Simulation summary

rhombohedral manganese monotelluride (R-3m, No. 166) by PET-OMat-S (machine-learned potential) → volume 23.9 Å³/atom [measured: MnTe (P63/mmc): volume 25.08 Å³/atom (diffraction)]
rock-salt silver monochloride, uniaxially strained by +1.5% along [001] by r2SCAN meta-GGA → volume 21.4 Å³/atom [measured: unstrained AgCl (Fm-3m): volume 21.33 Å³/atom (diffraction)]
α-elemental tin (Fd-3m, No. 227) by DFT (PBE) → volume 36.9 Å³/atom [measured: volume 34.19 Å³/atom (diffraction)]
cubic lead zirconate titanate 50/50 (Fm-3m, No. 225) by MACE-MPA-0 (machine-learned potential) → volume 13.6 Å³/atom
MoZrSe4 (P-6m2), -2% biaxial strain in the (0001) plane by GFN1-xTB (tight binding) (remark: doubtful: it relaxed to a cell whose proportions differ from the given one's by over 8%) → volume 21.3 Å³/atom
CaMgO2 (Imma) by rigid-ion Morse (force field) → volume 11.8 Å³/atom
tetragonal GaPb2SbO6 (P4/mmm, No. 123), -1% (100) biaxial strain by PET-OMAD-S (machine-learned potential) → volume 12.4 Å³/atom
hexagonal AgK5S3 (P-62m, No. 189), -3% (0001) biaxial strain by DFT (PBEsol) → volume 30.2 Å³/atom
tetragonal K2GeBr6 (P4/mnc, No. 128) by PBE+D3(BJ) → volume 30.3 Å³/atom
cubic In4PAs3 (P-43m, No. 215) by DFT (PBEsol) → volume 27.5 Å³/atom
NaCl-type calcium monoselenide by MS2 → volume 26.3 Å³/atom
Sr5CaSnGeO2 (Amm2) by DFT-LDA → volume 24.0 Å³/atom
cubic NiTiLa2S6 (Fm-3m, No. 225) by DFT (PBEsol) → volume 19.1 Å³/atom
hexagonal InNi2 (P63/mmc, No. 194), P = 4 GPa by DFT-LDA → volume 12.9 Å³/atom [measured: InNi2 (P63/mmc) at ambient pressure: volume 13.56 Å³/atom (diffraction)]
monoclinic Al4ZnMnTe8 (C2, No. 5) by MACE-MPA-0 (machine-learned potential) → volume 32.0 Å³/atom
SnWO5 (Pm) by CHGNet 0.3.0 (machine-learned potential) → volume 14.2 Å³/atom
SrCaPb2S6 (I-42m) by DFT (PBEsol) → volume 26.7 Å³/atom
alpha-elemental chromium by rev-vdW-DF2 (remark: doubtful) → volume 11.2 Å³/atom [measured: volume 11.99 Å³/atom (diffraction)]
orthorhombic Si7C (Amm2, No. 38) by Tersoff (force field) → volume 17.0 Å³/atom
trigonal SnLi2N2 (P-3m1, No. 164), uniaxially strained by +1.5% along [0001] by PET-OMat-S (machine-learned potential) → volume 10.4 Å³/atom
orthorhombic Ni8CoFe3 (Pmmm, No. 47), -1.2% (001) biaxial strain by DFT (PBEsol) → volume 10.5 Å³/atom
orthorhombic Hg2Zn2S3Se (Pmm2, No. 25), uniaxially strained by +1.6% along [100] by DFT (PBE) → volume 24.3 Å³/atom
sinoite (disilicon dinitride oxide), -3% (010) biaxial strain by DFT (PBE) → volume 11.6 Å³/atom [measured: unstrained Si2N2O (Cmc21): volume 11.82 Å³/atom (diffraction)]
GaBNSb (P3m1) by PET-OMat-S (machine-learned potential) → volume 15.6 Å³/atom